DFT results

compound  symmetry  experimental value  method  result
MgOsSi  Fdd2  -  r²SCAN  formation energy -0.15 eV per atom
hexagonal PaRh2Ga  P63/mmc  -  r²SCAN  net magnetic moment 0.00 μB per atom
orthorhombic K2TeOF4  Cmcm  volume = 17.95 Å³/atom (diffraction)  r2SCAN+rVV10  volume 16.8 Å³ per atom
tetragonal BaHgF4  I4/mcm  -  r²SCAN  net magnetic moment 0.00 μB per atom
tetragonal Ba2AuBi  I4/mmm  -  r2SCAN+rVV10  volume 35.8 Å³ per atom
rhombohedral Ni4As3P5  R3  -  r²SCAN  density 5.94 g/cm³; energy above competing phases 33 meV/atom; cohesive energy 4.02 eV/atom; states at Fermi level 0.12 per eV per atom
Sr2FeO3Cl  P4/nmm  volume = 15.72 Å³/atom (diffraction)  r²SCAN  volume 15.8 Å³ per atom
NaAlGeO4  P2/m  -  r2SCAN+rVV10  density 4.42 g/cm³; cohesive energy 5.25 eV/atom